Simulation summary

Boltzmann equation in r²SCAN+U run on spinel Ni2GeO4, temperature: 600 (remark: without scattering by spins) finished: r2SCAN+U BTE lattice thermal conductivity κ_lat at 600 K, averaged over x, y and z = 16.27 W/m-K, lattice thermal conductivity along the least conductive direction at 600 K (BTE, r2SCAN+U) = 16.27 W/m-K, κ_L,max/κ_L,min at 600 K from the r²SCAN+U phonon BTE = 1.00
Ziman's formula (on r²SCAN's electron-phonon coupling, with PBEsol's spin-orbit correction) run on La2HfPd9 (No. 123) finished: temperature coefficient of the phonon-limited resistivity at 300 K (r2SCAN, with any spin-orbit correction) = 0.349 % per K
r²SCAN run on BiCuOTe (No. 129) finished: cell volume per atom = 19.5 Å^3/atom
HSE06 run on YIn3N4 (No. 8) finished: calculated min. direct gap = 1.38 eV
r²SCAN+U run on lambda-MnO2 finished: cell volume per atom = 10.9 Å^3/atom; vs observed: MnO2 (P42/mnm): volume 9.30 Å³/atom (diffraction)
r²SCAN run on Ag2B2SeS3 (No. 5), (11-1) facet finished: surface formation energy = 0.21 J m⁻²
HSE06 run on NiWO4 (P2/c) finished: HSE06 maximum zone-center phonon frequency without the non-analytical term correction = 915 cm^-1, integrated molar absorption coefficient of the strongest IR line at the HSE06 level = 1429 km/mol per formula unit, summed intensity of all IR-active modes per unit volume with the HSE06 hybrid functional = 97.12 km/mol per Å³, HSE06-calculated ratio of the strongest infrared line's strength to the summed strength of all lines = 23 %; vs observed: highest zone-centre phonon 890 cm⁻¹ (wolframite, monoclinic P2/c, powder, Raman spectroscopy)
HSE06 run on stannite-type CuZn2InSe4 finished: lattice thermal conductivity κ_a at 300 K (Boltzmann transport, HSE06 hybrid functional) = 7.77 W/m-K, BTE-calculated LTC along the b axis at 300 K using HSE06 = 7.77 W/m-K, phonon thermal conductivity along c at 300 K from Boltzmann transport calculations with the HSE06 hybrid functional = 8.06 W/m-K, phonon MFP at 50% of cumulative κ_L at 300 K from the HSE06 Boltzmann transport equation = 117.5 nm, HSE06-BTE average κ_lat at 300 K with no isotope scattering = 7.96 W/m-K, four-phonon contribution to the total scattering rate of heat-carrying phonons at 300 K (HSE06) = 14.1 %
HSE06 run on Cu3Al3SiSe8 (No. 81) finished: calculated min. direct gap = 2.60 eV, density ρ = 4.56 g/cm3, energy above the lowest-energy combination of other phases = 12 meV atom⁻¹
r²SCAN run on CaPtAl6 (No. 123) finished: magnetic moment per atom = 0.00 μB per atom
Ziman's formula (on r²SCAN's electron-phonon coupling, with PBEsol's spin-orbit correction) run on TaZn2Ga (P4/mmm) finished: temperature coefficient of the phonon-limited resistivity at 300 K (r2SCAN, with any spin-orbit correction) = 0.363 % per K
r²SCANh run on YInO3 (P63cm) finished: calculated min. direct gap = 3.71 eV, calculated E_gap with SO coupling = 3.44 eV, density ρ = 6.01 g/cm3, energy above the lowest-energy combination of other phases = 2 meV atom⁻¹; vs observed: band gap 3.8 eV (powder, diffuse reflectance edge)
r²SCAN's bands fitted to HSE06's (with spin-orbit coupling) run on MgCdGe2As4 (I-4), temperature: 900, bands: hse06, carriers: electrons, doping: 19 finished: energy gap E_g of the band structure used, at the HSE06+SOC level = 1.03 eV
r²SCAN run on BeSiSb2 (No. 122) finished: lattice contribution to the thermal conductivity along a at 300 K (Boltzmann transport, r2SCAN functional) = 82.36 W/m-K, lattice contribution to the thermal conductivity along b at 300 K (Boltzmann transport, r2SCAN meta-GGA) = 82.36 W/m-K, c-axis lattice thermal conductivity at 300 K from the Boltzmann transport equation with r2SCAN = 76.99 W/m-K, Λ at κ_cum/κ_L = 0.5 (r2SCAN phonon BTE, 300 K) = 310.1 nm, average lattice thermal conductivity κ_L at 300 K without isotope scattering (Boltzmann transport equation, r2SCAN) = 90.50 W/m-K, 4ph share of heat-carrying phonon scattering at T = 300 K in r2SCAN = 18.22 %
AMSET without the carriers' screening of phonons (r²SCAN's bands fitted to HSE06's, with spin-orbit coupling) run on AgZnInSe3 (Cm) finished: AMSET-calculated electron mobility μ_e at 900 K = 135 cm²/(V s), Seebeck coefficient calculated with AMSET at 900 K and an electron concentration of 10¹⁹ cm⁻³ = -183 μV K⁻¹, AMSET electron mobility along the second-best axis at 900 K = 134 cm²/(V s), 1/τ_POP (electrons, pure crystal, 900 K) = 87.1 per ps, relative contribution of polar optical phonons to electron scattering in the pure crystal at 900 K = 95 %, electron conductivity σ_n at 900 K (10¹⁹ electrons/cm³, AMSET) = 170 S/cm
r²SCAN run on HfMoC2 (No. 194), (10-12) facet finished: surface formation energy = 2.67 J m⁻²
r²SCAN+rVV10 run on Na3Cd2In9 (No. 71), (101) facet finished: surface formation energy = 0.64 J m⁻²
phonons alone in r²SCAN, at 300 K run on ZrCuSiAs (P4/nmm) finished: electron λ_mfp (300 K, r2SCAN, any SOC correction applied) = 18.5 nm, r2SCAN electron-phonon resistivity at 300 K, SOC-corrected where applicable = 17.58 μΩ·cm
r²SCAN+rVV10 run on CdZn4Te4S (I-4) finished: B_0 = 54 GPa
G₀W₀@r²SCAN run on MgCN2 (R-3m) finished: calculated smallest direct gap from G0W0 with spin-orbit coupling = 7.19 eV, smallest vertical gap minus band gap by single-shot GW including spin-orbit effects = 0.39 eV
r²SCAN+U, at 300 K with vibrations run on Mg2Ni2Ta2O9 (P-3c1) finished: finite-temperature volume V at 300 K (r²SCAN+U, vibrations included) = 10.79 Å^3/atom
r²SCAN run on SrPdIn (Pnma) finished: ΔH_f = -0.72 eV atom⁻¹
HSE06 run on Cs2AgScCl6 (No. 225) finished: HSE06 maximum zone-center phonon frequency without the non-analytical term correction = 290 cm^-1, HSE06-calculated scattering efficiency S of the strongest Raman band above 50 cm⁻¹ = 90.4 10⁻⁹ per cm and steradian, sum of HSE06 scattering efficiencies of all Raman peaks above 50 cm⁻¹ excluding longitudinal optical phonons = 138.0 10⁻⁹ per cm and steradian, fraction of the total integrated Raman intensity in the strongest peak (HSE06) = 66 %, ω of the strongest Raman mode in HSE06 = 290 cm^-1
r²SCAN, with independent particles run on BaAu2Cd3 (C2/m) finished: film k at 193 nm = 1.23, film RI at 193 nm = 0.78